formula; symmetry; functional; result; expt.
3R-NbSe2; R3m, No. 160; DFT-PBE; "density 5.72 g/cm³; energy above competing phases -47 meV/atom; cohesive energy 4.94 eV/atom; states at Fermi level 0.96 per eV per atom"; NbSe2 (hexagonal, P63/mmc): density = 6.3 g/cm³ (298 K)
CaBiO2I; I4mm, No. 107; G0W0 from r2SCAN (with r2SCAN's spin-orbit coupling added); "computed least direct gap by G0W0 with spin-orbit coupling 3.37 eV; computed excess of the least direct gap over the band gap by G0W0 with spin-orbit coupling 0.15 eV"; -
NaBO2; I-42d, No. 122; DFT-r2SCAN; bulk modulus 161 GPa; -
Ag2TeI4; P42/mnm; DFT-r2SCAN; magnetic moment 0.00 μB/atom; -
La(SO4)I; P-1, No. 2; BEEF-vdW; formation energy -1.98 eV/atom; -
Hf3NiCu2Al3; P-62m, No. 189; DFT-r2SCAN; formation energy -0.55 eV/atom; -
NaMg2AlS4; Cm; DFT-HSE06; computed least direct gap 3.52 eV; -
KAl(CO3)2; R-3c; r2SCAN+rVV10; formation energy -2.14 eV/atom; -
As2O3; Fdd2, No. 43; r2SCAN+rVV10; volume 15.9 Å³/atom; As2O3 (P21/c): volume = 15.41 Å³/atom (diffraction)
InGaSeS2; Cmc2_1, No. 36; r2SCAN+rVV10; magnetic moment 0.00 μB/atom; -
AgCrF4; Fdd2; r2SCAN+U; volume 12.8 Å³/atom; -
ScCoC2; Cc, No. 9; DFT-r2SCAN; formation energy -0.32 eV/atom; -
low-temperature orthorhombic NaCN; Pmmn; DFT-PBE; "density 1.63 g/cm³; energy above competing phases 193 meV/atom; cohesive energy 4.92 eV/atom"; NaCN (Fm-3m): density = 1.6 g/cm³ (298 K)
LiLu2NbO6; R3, No. 146; DFT-r2SCAN; "density 7.22 g/cm³; energy above competing phases 74 meV/atom; cohesive energy 6.66 eV/atom"; -
Y4N2SeS2; C2/m; DFT-HSE06; computed least direct gap 2.34 eV; -
Pb2Bi2S5; P-3m1, No. 164; r2SCAN+rVV10; "density 7.01 g/cm³; energy above competing phases 23 meV/atom; cohesive energy 3.49 eV/atom"; Pb2Bi2S5 (cosalite, Pnma): density = 7.12 g/cm³ (calculated from unit cell, X-ray)
SnS; P6_3mc, No. 186; GW (G0W0 from r2SCAN); computed band gap 2.87 eV; SnS (Pnma): band gap = 1.08 eV (300 K, optical absorption)
AgAlO2; Pna2_1, No. 33; r2SCANh; computed band gap 2.13 eV; band gap = 2.83 eV
BaYAgSe3; Cmcm, No. 63; r2SCAN+rVV10; magnetic moment 0.00 μB/atom; -
RbLi2TaO4; Ama2; DFT-HSE06; computed band gap 5.84 eV; -
Sr2CaCr2O5; Immm, No. 71; DFT-r2SCAN; "largest atomic moment 2.67 μB; magnetisation 0.00 T; lead of parallel spins over the best other order -338 meV per magnetic atom"; -
LiZr2N3; R3m, No. 160; DFT-r2SCAN; density 5.17 g/cm³; -
Cd2B2O5; C2; DFT-HSE06; computed least direct gap 4.05 eV; -
RuB2P6; P1, No. 1; DFT-r2SCAN; formation energy -0.36 eV/atom; -